* La₆PAs₅ [C2/m, #12], (010) surface plane, 19.4 Å thick layer: PBEsol E_vac − E_F 3.45 eV
* MgSc₂SnO₆ [P3̄m1, #164], (101̄0) surface plane, 11.6 Å thick layer: HSEsol EA 3.44 eV
* YScAgCu [F-43m], (110) surface, 7.2 Å film: r2SCAN calculated band gap 0.00 eV
* MnFePd₃Ni₃ [P4mm, #99], neutral iron-on-nickel antisite defect (next to 2 Fe, 2 Mn, 6 Ni and 2 Pd), 32-site supercell, all Δμ = 0 relative to the elemental phases: PBEsol formation enthalpy 0.31 eV
* Ga3SiCP3 [Pm]: PET-OMat-S (machine-learned potential) enthalpy of formation -0.12 eV/atom
* Nb₂MoAl₉ [C2/m, #12], aluminum-site gallium (site 5 of 5), substituted fraction x = 1/27: PBEsol (remark: doubtful: the cells may differ in a second way, such as a distortion that only some of them made, so their differences needn't come from the stated change) near-Fermi-level density of states (DOS, window half-width ≈ 0.4 eV) 0.268 states/eV per atom, total spin moment m_s of the cell 0.000 Bohr magnetons, largest local magnetic moment (spin contribution) 0.000 Bohr magnetons
* BaHgSe₂ [Pmc2₁, #26], mercury-site cadmium (3-fold site), 25% Cd substitution: DD-PBE0 calculated maximum bandgap in the neighbourhood of the Fermi energy 1.796 eV, calculated energy separation between the highest filled and lowest empty states 1.796 eV [experiment: undoped BaHgSe2 (Pmc21): band gap 1.56 eV (optical diffuse reflectance spectroscopy)]
* RbMgAgTe₂ [I4̄m2, #119], (100) surface plane, 11.2 Å thick layer: HISS+SOC ionization potential 4.44 eV
* Rb₂VF₄ [I4/mmm, #139], rubidium-site barium, substituted fraction x = 1/8: vdW-DF2 (remark: doubtful: it includes the strain energy of another functional's geometry) energy of substitution 0.40 eV
* Bi₂Se₂S [C2/m, #12]: HSE06+D3 calculated band gap 0.90 eV
* FeNb₂S₆ [Cm, #8]: r²SCAN+D3(BJ) (remark: doubtful) directional harmonic mean hole mass ⟨1/m_h*⟩⁻¹ 2.447 m0
* AuN₂Se [P1̄, #2]: r²SCAN+D3(BJ) shear modulus (VRH average) 4.70 GPa, E_Hill 12.39 GPa, ν_H 0.319
* TiNi9Sb2 [P4/mmm]: HISS near-Fermi-level density of states (DOS, window half-width ≈ 0.4 eV) 0.384 states/eV per atom
* B11 TiAg [P4/nmm, #129], (101) surface plane, 10.8 Å thick layer: rMS-RPBEl (remark: doubtful) near-Fermi-level density of states (DOS, window half-width ≈ 0.2 eV) 0.749 states/eV per atom
* Pd₂Te₃ [R3̄m, #166], (101̄1) surface plane, 14.3 Å thick layer: r2SCAN surface energy γ 0.57 J m-2
* BaMg₄Ge₂Si [P4/mmm, #123], neutral vacant silicon site, supercell size: 32 atoms: AM05 near-Fermi-level density of states (DOS, window half-width ≈ 0.4 eV) 0.262 states/eV per atom